Calculated properties

Task: estimate the PET-OMat-S (machine-learned potential) result for orthorhombic HfTa$_2$ZrSi$_4$ [Pmm2] ((001) biaxial strain, ε = -2%).
Answer: volume per atom 17 A^3/atom

Task: estimate the GFN1-xTB (tight binding) result for monoclinic W$_2$Ti$_2$S$_7$Se [Pm].
Answer: volume per atom 17 A^3/atom

Task: estimate the DFT-PBEsol result for tetragonal LaAuAl$_3$ [I4mm].
Answer: volume per atom 20 A^3/atom

Q: What does PET-OMat-S+D3(BJ) (machine-learned potential) give for rhombohedral ordered ZnS$_{0.75}$Se$_{0.25}$ [R3m]?
A: The volume per atom is 20 A^3/atom.

Task: estimate the GFN1-xTB (tight binding) result for hexagonal BN.
Answer: volume per atom 9 A^3/atom
Experimentally, BN (P63/mmc) has a volume of 9.04 Å³/atom (diffraction).

Q: What does non-SCC DFTB (tight binding) give for alpha-quartz SiO$_2$ [P3$_1$21]?
A: The volume per atom is 12 A^3/atom.
In the lab, it shows a volume of 12.56 Å³/atom (diffraction).

Task: estimate the DFT-PBE result for monoclinic NiCu$_4$ [C2/m] ((001) biaxial strain, ε = -3%).
Answer: volume per atom 11 A^3/atom

Q: What does rev-vdW-DF2 give for orthorhombic NbWCN [Pmm2]?
A: The volume per atom is 11 A^3/atom.

Q: What does PET-MAD-S 1.6 (machine-learned potential) give for rhombohedral ordered ZnS$_{0.6}$Te$_{0.4}$ [R3m]?
A: The volume per atom is 23 A^3/atom.

Q: What does DFT-PBEsol give for Fe2P-type Pt$_2$Ge (+1.5% strain applied along the [1-100] axis)?
A: The volume per atom is 15 A^3/atom.

Task: estimate the PET-MAD-S 1.6 (machine-learned potential) result for tetragonal ordered HgS$_{0.5}$Se$_{0.5}$ [P-4m2].
Answer: volume per atom 28 A^3/atom

Q: What does SevenNet-l3i5 (machine-learned potential) give for GeBiSbTe₄ [No. 3] (-1.2% biaxial strain in the (001) plane)?
A: The volume per atom is 34 A^3/atom.